Calculated properties

crystal & symmetry & system & theory & volume per atom [Å^3/atom] & observed \\
\hline
LiCdPS$_4$ & I$\bar{4}$ & - & DFT (LDA) & 22 & - \\
VB$_2$ & R$\bar{3}$m & - & PET-OMat-S (machine-learned potential) & 8 & VB2 (P6/mmm): volume = 7.93 Å³/atom (295 K, diffraction) \\
cubic CdTe & - & +1% isotropic strain within the (001) plane & PET-OMAD-S (machine-learned potential) & 34 & unstrained CdTe (F-43m): volume = 34.01 Å³/atom (diffraction) \\
AlB2-type MgB$_2$ & - & - & DFT-r2SCAN & 10 & volume = 9.68 Å³/atom (diffraction) \\
NaTlO$_2$ & R$\bar{3}$m & - & r2SCAN+rVV10 & 13 & - \\
Sc2InN3 & Immm & - & MACE-MPA-0 (machine-learned potential) & 12 & - \\
lonsdaleite (C) & - & - & DFT-PBEsol & 6 & volume = 5.66 Å³/atom (diffraction) \\
delafossite CuAlO$_2$ & R$\bar{3}$m & P = 6 GPa & rigid-ion Morse (force field) & 10 & CuAlO2 (R-3m) at ambient pressure: volume = 10.04 Å³/atom (diffraction) \\